DFT results

GaTlNa2Se6 (Cm) was studied in PBEsol, where its softest optical mode frequency at q = 0 (negative if unstable) equals 34.46 cm-1.
Within vdW-DF2, HfY2P3 (I4/mmm) is found to have a calculated energy gap of 0.00 eV.
ZrSi3CGe3 (R3m) was studied in r²SCAN, where its N(E) within ~0.2 eV of EF equals 0.067 states/eV per atom.
Within TPSS, Pb5C4Ge (I-4m2) (biaxially strained by +0.5% in the (001) plane) is found to have a calculated energy gap of 0.00 eV.
ZnCdSeTe (Cc) was studied in HSE06, where its calculated energy gap equals 1.69 eV.
Within r²SCAN, Sc2TeS (R3m) (-1% biaxial strain in the (11-20) plane) is found to have a c of 19.97 Å, a mass density of 4.972 g cm⁻³, a mean nearest-neighbour distance of 2.652 Å, a shortest center-to-vertex distance in the S coordination polyhedron of 2.543 Å, a longest S bond length in the first coordination shell of 2.621 Å and a lattice strain perpendicular to the (11-20) planes of 0.713 %.
Within PBEsol, lithium zinc arsenide (P63mc) is found to have an elastic modulus C13 of 23.60 GPa, an elastic modulus C33 of 118.7 GPa, an elastic modulus C44 of 37.23 GPa, a Poisson's ratio (Voigt–Reuss–Hill average) of 0.251, a longitudinal acoustic velocity (polycrystalline average) of 4.754 km s⁻¹ and a shear sound speed (polycrystalline) of 2.741 km s⁻¹.
TaHf3C4 (I4/mmm) was studied in r2SCAN+SOC, where its cell volume per atom equals 12.1 Å^3/atom.
NiCdLa4O4 (Cmmm) was studied in r2SCAN+rVV10, where its E_f equals -2.42 eV atom⁻¹.
NbBa2S2Se2 (I4/mmm) was studied in PBEsol+DMFT, where its maximum long-time d-shell magnetic moment in the paramagnetic phase equals 0.430 μB, its largest instantaneous d-shell moment m_inst equals 1.726 μB and its quasiparticle mass renormalization equals 1.305.
Within PBEsol, Fe3Si (Fm-3m) (-1.2% uniaxial strain along [110]) is found to have a softest optical mode frequency at q = 0 (negative if unstable) of 264.6 cm-1.
Within PET-OMAD-S (machine-learned potential), W3Hf (P4/mmm) is found to have an E_f of 0.08 eV atom⁻¹.
C15 Laves phase BaPd2 (Fd-3m) was studied in LDA, where its calculated energy gap equals 0.00 eV.
Within HSE06, Cs5HBr4 (I4/m) is found to have a calculated energy gap of 3.97 eV.
AgPdLu2 (P4/mmm) (under uniaxial strain of +1% in the [110] direction) was studied in r²SCAN (remark: doubtful), where its N(E) within ~0.2 eV of EF equals 0.535 states/eV per atom and its avg. Fermi velocity vF equals 7.011 10⁵ m/s.
ullmannite-type IrSbS was studied in PBEsol, where its cell volume per atom equals 18.2 Å^3/atom. As measured, IrSbS (Pca21) has a volume of 18.23 Å³/atom (diffraction).